Simulation summary

compound & space group & system & functional & result & experiment \\
\hline
orthorhombic Na2NiCrF7 & Imma, No. 74 & (001)-plane biaxial strain: -1% & r2SCAN & cell parameter a 7.069 angstrom; lattice parameter b 10.10 angstrom; c-axis length 7.439 angstrom; ρ 3.624 g/cm^3; mean distance to the closest neighbouring atom 1.988 angstrom; min. Cr–1NN distance 1.903 angstrom & Na2NiCrF7 (Imma): a = 7.183, b = 10.224, c = 7.414 Å (powder, on the paper's own axes) \\
orthorhombic La2BiSbO4Te2 & Amm2, No. 38 & - & PBEsol & cell parameter a 5.663 angstrom; lattice parameter b 5.663 angstrom; c-axis length 12.55 angstrom; ρ 7.656 g/cm^3; mean distance to the closest neighbouring atom 2.484 angstrom & - \\
monoclinic C10H10Br6IN2P & C2/m, No. 12 & pressurized to 1 GPa & HSE06+D3 & cell parameter a 13.54 angstrom; lattice parameter b 6.882 angstrom; c-axis length 9.877 angstrom; ρ 2.891 g/cm^3; mean distance to the closest neighbouring atom 1.429 angstrom; min. Br–1NN distance 2.328 angstrom & - \\
trigonal Cd2Be4Se3Te3 & P3m1, No. 156 & (0001)-plane biaxial strain: +1.6% & HSE06 & cell parameter a 4.080 angstrom; c-axis length 20.00 angstrom; ρ 5.071 g/cm^3; mean distance to the closest neighbouring atom 2.394 angstrom; min. Cd–1NN distance 2.604 angstrom; longest Cd bond length in the first coordination shell 2.779 angstrom & - \\
tetragonal Ti8Co7Ir & I4/mmm, No. 139 & pressurized to 4 GPa & r2SCAN & cell parameter a 8.435 angstrom; c-axis length 5.973 angstrom; ρ 7.720 g/cm^3; mean distance to the closest neighbouring atom 2.562 angstrom; min. Ti–1NN distance 2.549 angstrom; longest Ti bond length in the first coordination shell 3.032 angstrom & - \\
tetragonal NbCu2Al & P4/mmm, No. 123 & - & r2SCAN & cell parameter a 2.852 angstrom; c-axis length 6.789 angstrom; ρ 7.426 g/cm^3; mean distance to the closest neighbouring atom 2.577 angstrom & - \\
cubic Rb2MnFeC6N6 & Fm-3m, No. 225 & ε_[111] = -1%, uniaxial & PBEsol & cell parameter a 9.891 angstrom; ρ 3.006 g/cm^3; mean distance to the closest neighbouring atom 1.555 angstrom; min. Mn–1NN distance 1.906 angstrom; longest Mn bond length in the first coordination shell 1.906 angstrom; strain averaged over the two transverse directions 0.471 % & - \\
tetragonal Sc4In2GaN7 & I4mm, No. 107 & ε_[001] = +0.8%, uniaxial & r2SCAN & cell parameter a 3.201 angstrom; c-axis length 31.81 angstrom; ρ 5.882 g/cm^3; mean distance to the closest neighbouring atom 2.201 angstrom; min. Ga–1NN distance 2.116 angstrom; longest Ga bond length in the first coordination shell 2.263 angstrom & - \\
monoclinic Co3CuNi4 & Cm, No. 8 & (001)-plane biaxial strain: +3% & r2SCAN & cell parameter a 16.72 angstrom; lattice parameter b 2.522 angstrom; c-axis length 4.258 angstrom; ρ 8.832 g/cm^3; mean distance to the closest neighbouring atom 2.456 angstrom; min. Co–1NN distance 2.428 angstrom & - \\
rhombohedral HfSnPtSe6 & R3, No. 146 & pressurized to 1 GPa & r²SCAN+D3(BJ) & cell parameter a 6.444 angstrom; c-axis length 18.00 angstrom; ρ 7.435 g/cm^3; mean distance to the closest neighbouring atom 2.562 angstrom & - \\
tetragonal Nb5Te4 & I4/m, No. 87 & ε_[001] = +3%, uniaxial & r2SCAN & cell parameter a 10.30 angstrom; c-axis length 3.817 angstrom; ρ 8.003 g/cm^3; mean distance to the closest neighbouring atom 2.837 angstrom; min. Nb–1NN distance 2.828 angstrom; longest Nb bond length in the first coordination shell 3.002 angstrom & unstrained Nb5Te4 (Ti5Te4 type, I4/m): a = 10.231, c = 3.719 Å \\
LaCoGe & P4/nmm & -0.75% biaxial strain in the (001) plane & PBEsol & cell parameter a 4.099 angstrom; c-axis length 7.033 angstrom; ρ 7.601 g/cm^3; mean distance to the closest neighbouring atom 2.591 angstrom; min. Co–1NN distance 2.389 angstrom; longest Co bond length in the first coordination shell 2.389 angstrom & unstrained LaCoGe (P4/nmm): a = 4.194, c = 7.028 Å (diffraction) \\
cubic Pt6GaSn & Fm-3m, No. 225 & - & r2SCAN & cell parameter a 7.945 angstrom; ρ 18.00 g/cm^3; mean distance to the closest neighbouring atom 2.809 angstrom; min. Pt–1NN distance 2.809 angstrom; longest Pt bond length in the first coordination shell 2.809 angstrom & - \\
SrCaAg2AsP & P-3m1 & -1.5% biaxial strain in the (0001) plane & HSE06 & cell parameter a 4.380 angstrom; c-axis length 16.28 angstrom; ρ 5.517 g/cm^3; mean distance to the closest neighbouring atom 2.759 angstrom; min. Sr–1NN distance 3.275 angstrom; longest Sr bond length in the first coordination shell 3.360 angstrom & - \\
In4GaP2Sb3 & C2 & - & PBEsol & cell parameter a 3.097 angstrom; lattice parameter b 39.04 angstrom; c-axis length 4.144 angstrom; ρ 6.822 g/cm^3; mean distance to the closest neighbouring atom 2.786 angstrom; conventional unit cell angle β 111.7 deg & - \\
rhombohedral HgGaSbTe & R3m, No. 160 & - & r2SCAN & cell parameter a 4.455 angstrom; c-axis length 22.31 angstrom; ρ 6.751 g/cm^3; mean distance to the closest neighbouring atom 2.685 angstrom & - \\
Ba2LaIrO6 & C2/m & - & r2SCAN & cell parameter a 10.48 angstrom; lattice parameter b 6.036 angstrom; c-axis length 6.113 angstrom; ρ 7.383 g/cm^3; mean distance to the closest neighbouring atom 2.174 angstrom; conventional unit cell angle β 125.3 deg & - \\
tetragonal Co5NiCu & I4mm, No. 107 & - & PBEsol & cell parameter a 2.448 angstrom; c-axis length 24.61 angstrom; ρ 9.388 g/cm^3; mean distance to the closest neighbouring atom 2.434 angstrom & - \\
PdAl2 & Fm-3m & at 4 GPa & r2SCAN & cell parameter a 5.842 angstrom; ρ 5.344 g/cm^3; mean distance to the closest neighbouring atom 2.529 angstrom; min. Al–1NN distance 2.529 angstrom; longest Al bond length in the first coordination shell 2.529 angstrom; ΔV/V -3.059 % & - \\
La4Ru4AlGa & C2 & - & PBEsol & cell parameter a 10.08 angstrom; lattice parameter b 5.615 angstrom; c-axis length 7.919 angstrom; ρ 8.276 g/cm^3; mean distance to the closest neighbouring atom 2.650 angstrom; conventional unit cell angle β 108.9 deg & - \\
rhombohedral Al5PAs4 & R-3m, No. 166 & ε_[0001] = +3.6%, uniaxial & r2SCAN & cell parameter a 3.645 angstrom; c-axis length 47.11 angstrom; ρ 4.278 g/cm^3; mean distance to the closest neighbouring atom 2.608 angstrom; min. As–1NN distance 2.625 angstrom; longest As bond length in the first coordination shell 2.667 angstrom & - \\
orthorhombic GaInPAs & Pmm2, No. 25 & - & HSE06 & cell parameter a 4.062 angstrom; lattice parameter b 4.086 angstrom; c-axis length 5.816 angstrom; ρ 4.996 g/cm^3; mean distance to the closest neighbouring atom 2.458 angstrom; min. P–1NN distance 2.411 angstrom & - \\
monoclinic Sn6H18F2N2Pd & C2/m, No. 12 & pressurized to 1.5 GPa & r²SCAN+rVV10 & cell parameter a 10.71 angstrom; lattice parameter b 8.400 angstrom; c-axis length 9.911 angstrom; ρ 3.952 g/cm^3; mean distance to the closest neighbouring atom 1.591 angstrom; min. Sn–1NN distance 1.698 angstrom & - \\
orthorhombic Ag3Pd3InSb & Imm2, No. 44 & - & r2SCAN & cell parameter a 4.791 angstrom; lattice parameter b 4.791 angstrom; c-axis length 12.23 angstrom; ρ 10.41 g/cm^3; mean distance to the closest neighbouring atom 2.774 angstrom; min. Pd–1NN distance 2.749 angstrom & - \\
monoclinic TaTiSi3C5 & Cm, No. 8 & ε_[001] = -2%, uniaxial & r2SCAN & cell parameter a 10.51 angstrom; lattice parameter b 3.195 angstrom; c-axis length 7.835 angstrom; ρ 5.380 g/cm^3; mean distance to the closest neighbouring atom 1.912 angstrom; min. Ta–1NN distance 2.045 angstrom & - \\
monoclinic SbGa3Se4Te2 & Cm, No. 8 & ε_[100] = -0.8%, uniaxial & r2SCAN & cell parameter a 13.37 angstrom; lattice parameter b 3.989 angstrom; c-axis length 12.96 angstrom; ρ 5.027 g/cm^3; mean distance to the closest neighbouring atom 2.460 angstrom; min. Ga–1NN distance 2.375 angstrom & - \\
Pd9CuSn2 & P4/mmm & -1% uniaxial strain along [110] & r2SCAN & cell parameter a 3.968 angstrom; c-axis length 11.78 angstrom; ρ 11.27 g/cm^3; mean distance to the closest neighbouring atom 2.757 angstrom; min. Sn–1NN distance 2.793 angstrom; longest Sn bond length in the first coordination shell 2.854 angstrom & - \\
monoclinic WSSe & Pm, No. 6 & ε_[001] = +0.75%, uniaxial & r²SCAN+D3(BJ) & cell parameter a 5.593 angstrom; lattice parameter b 3.231 angstrom; c-axis length 12.90 angstrom; ρ 8.404 g/cm^3; mean distance to the closest neighbouring atom 2.446 angstrom; min. S–1NN distance 2.398 angstrom & - \\
cubic Mg2Pd6B & Fm-3m, No. 225 & - & PBEsol & cell parameter a 8.009 angstrom; ρ 9.023 g/cm^3; mean distance to the closest neighbouring atom 2.229 angstrom & - \\
tetragonal La2Ir3CuGa4 & P-4m2, No. 115 & (110)-plane biaxial strain: -2% & r2SCAN & cell parameter a 4.289 angstrom; c-axis length 10.25 angstrom; ρ 10.56 g/cm^3; mean distance to the closest neighbouring atom 2.641 angstrom; min. La–1NN distance 3.183 angstrom; longest La bond length in the first coordination shell 3.380 angstrom & - \\
monoclinic Cu2HgZrS2Te2 & C2, No. 5 & ε_[001] = -0.75%, uniaxial & HSE06 & cell parameter a 13.16 angstrom; lattice parameter b 5.927 angstrom; c-axis length 5.875 angstrom; ρ 5.951 g/cm^3; mean distance to the closest neighbouring atom 2.458 angstrom; min. S–1NN distance 2.328 angstrom & - \\
tetragonal Sc8Fe3RuPd4 & I4/mmm, No. 139 & ε_[001] = +1%, uniaxial & r2SCAN & cell parameter a 6.413 angstrom; c-axis length 12.93 angstrom; ρ 6.585 g/cm^3; mean distance to the closest neighbouring atom 2.744 angstrom; min. Pd–1NN distance 2.839 angstrom; longest Pd bond length in the first coordination shell 3.237 angstrom & - \\